Computed values

crystal  symmetry  case  observed  theory  result
GdNiGa2  Cmmm, orthorhombic  -  -  PBE  lattice constant a 4.145 Å; lattice constant b 17.52 Å; lattice constant c 4.099 Å; density 7.931 g/cm³; mean distance to the nearest neighbour 2.577 Å
ZrTiSi2  Pmc21  -  -  PBEsol  lattice constant a 3.701 Å; lattice constant b 5.139 Å; lattice constant c 6.739 Å; density 5.060 g/cm³; mean distance to the nearest neighbour 2.529 Å
MnN  I-4m2, tetragonal  -  -  PBE  lattice constant a 3.034 Å; lattice constant c 4.322 Å; density 5.754 g/cm³; mean distance to the nearest neighbour 1.863 Å; shortest distance from Mn to its first shell of neighbours 1.863 Å; longest distance from Mn to its first shell of neighbours 1.863 Å
willemite-II Si3N4  I-43d, cubic  (111) in-plane biaxial strain of -1%  unstrained Si3N4 (β, P63/m): density = 3.1 g/cm³ (ceramic, hot-pressed)  PBE  lattice constant a 6.454 Å; density 3.466 g/cm³; mean distance to the nearest neighbour 1.744 Å; shortest distance from N to its first shell of neighbours 1.742 Å; longest distance from N to its first shell of neighbours 1.752 Å; strain normal to the (111) plane 0.436 %
Li2Ni2B2O7  P-31c, trigonal  -  -  PBE+U  lattice constant a 4.833 Å; lattice constant c 14.43 Å
Si2CGe  P3m1  -  -  LDA  lattice constant a 3.421 Å; lattice constant c 11.72 Å; density 3.936 g/cm³; mean distance to the nearest neighbour 2.047 Å; shortest distance from C to its first shell of neighbours 1.888 Å; longest distance from C to its first shell of neighbours 2.046 Å
KLaTi2O6  Amm2, orthorhombic  -  -  PBEsol  lattice constant a 7.804 Å; lattice constant b 5.497 Å; lattice constant c 5.497 Å; density 5.208 g/cm³; mean distance to the nearest neighbour 2.086 Å
Al4P3As  Amm2  -  -  r²SCAN  lattice constant a 3.910 Å; lattice constant b 7.818 Å; lattice constant c 11.05 Å; density 2.712 g/cm³; mean distance to the nearest neighbour 2.382 Å; shortest distance from P to its first shell of neighbours 2.369 Å
HfZrSn4S12  -  isolated sheet, uniaxial strain of +1% parallel to the shortest primitive vector  -  PBE  lattice constant a 7.434 Å; lattice constant b 9.794 Å; mean distance to the nearest neighbour 2.583 Å; height between the outermost atoms 2.961 Å; shortest distance from Hf to its first shell of neighbours 2.567 Å; longest distance from Hf to its first shell of neighbours 2.597 Å
dhcp Pd  -  (0001) in-plane biaxial strain of +1%  unstrained Pd (Fm-3m): density = 12 g/cm³ (at STP)  PBE  lattice constant a 2.807 Å; lattice constant c 9.078 Å; density 11.41 g/cm³; mean distance to the nearest neighbour 2.789 Å; shortest distance from Pd to its first shell of neighbours 2.789 Å; longest distance from Pd to its first shell of neighbours 2.807 Å
BiSbSTe2  R3m  -  -  PBE+D3(BJ)  lattice constant a 4.212 Å; lattice constant c 28.85 Å; density 6.946 g/cm³; mean distance to the nearest neighbour 2.944 Å
Co2NiAg  P3m1, trigonal  uniaxial strain ∥ [0001]: +0.5%  -  PBEsol  lattice constant a 2.573 Å; lattice constant c 16.92 Å; density 9.741 g/cm³; mean distance to the nearest neighbour 2.469 Å; shortest distance from Ag to its first shell of neighbours 2.573 Å; longest distance from Ag to its first shell of neighbours 2.754 Å
VMoO5  I4mm, tetragonal  -  -  PBE  lattice constant a 5.109 Å; lattice constant c 8.949 Å; density 3.226 g/cm³; mean distance to the nearest neighbour 1.825 Å
YFe5Al7  Imm2, orthorhombic  -  -  PBE  lattice constant a 5.014 Å; lattice constant b 8.656 Å; lattice constant c 8.646 Å
orthorhombic Sr2Si  Pnma  +0.75% biaxial strain in the (010) plane  Sr2Si (Pnma): a = 8.11, b = 5.15, c = 9.54 Å (diffraction, on the paper's own axes)  PBE  lattice constant a 8.191 Å; lattice constant b 5.123 Å; lattice constant c 9.682 Å; density 3.324 g/cm³; mean distance to the nearest neighbour 3.230 Å; shortest distance from Si to its first shell of neighbours 3.202 Å
Zr6NiZn  Pm-3, cubic  -  -  PBEsol  lattice constant a 5.366 Å; density 7.217 g/cm³; mean distance to the nearest neighbour 2.732 Å
Mo2S3Te  P3m1  +0.5% uniaxial strain along [11-20]  -  rVV10  lattice constant a 3.307 Å; lattice constant c 12.85 Å; density 5.654 g/cm³; mean distance to the nearest neighbour 2.496 Å; shortest distance from Mo to its first shell of neighbours 2.436 Å; longest distance from Mo to its first shell of neighbours 2.743 Å
YBiV2O8  I-4m2, tetragonal  -  -  PBEsol  lattice constant a 7.209 Å; lattice constant c 6.328 Å; density 5.329 g/cm³; mean distance to the nearest neighbour 1.818 Å; shortest distance from V to its first shell of neighbours 1.711 Å; longest distance from V to its first shell of neighbours 1.717 Å
BePdF6  R-3, rhombohedral  -  -  PBE  lattice constant a 4.814 Å; lattice constant c 12.73 Å; density 4.474 g/cm³; mean distance to the nearest neighbour 1.791 Å; shortest distance from Be to its first shell of neighbours 1.769 Å; longest distance from Be to its first shell of neighbours 1.769 Å
BaSrHfZrO6  R-3m, rhombohedral  uniaxial strain ∥ [1-100]: +1%  -  PBEsol  lattice constant a 5.902 Å; lattice constant c 28.63 Å; density 6.856 g/cm³; mean distance to the nearest neighbour 2.241 Å; shortest distance from O to its first shell of neighbours 2.063 Å; longest distance from O to its first shell of neighbours 2.092 Å
Sb4GaVO10  Cm, monoclinic  (001) in-plane biaxial strain of -2.4%  -  PBE  lattice constant a 5.294 Å; lattice constant b 16.01 Å; lattice constant c 5.596 Å; density 5.374 g/cm³; mean distance to the nearest neighbour 1.901 Å; shortest distance from V to its first shell of neighbours 1.720 Å
TiCoSi  P-62m  -  -  PBE  lattice constant a 6.023 Å; lattice constant c 3.715 Å; density 5.757 g/cm³; mean distance to the nearest neighbour 2.415 Å; shortest distance from Si to its first shell of neighbours 2.329 Å; longest distance from Si to its first shell of neighbours 2.616 Å
HfGe2TiO8  C2/m, monoclinic  -  -  r²SCAN  lattice constant a 9.152 Å; lattice constant b 5.948 Å; lattice constant c 4.587 Å; density 6.646 g/cm³; mean distance to the nearest neighbour 1.922 Å; β of the conventional cell 90.94 °
ZnSnO3  R3c, rhombohedral  uniaxial strain ∥ [0001]: -0.75%  unstrained ZnSnO3 (R3c): a = 5.262, c = 14.003 Å (powder)  PBE  lattice constant a 5.360 Å; lattice constant c 14.12 Å; density 6.583 g/cm³; mean distance to the nearest neighbour 2.033 Å; shortest distance from Zn to its first shell of neighbours 2.023 Å; longest distance from Zn to its first shell of neighbours 2.023 Å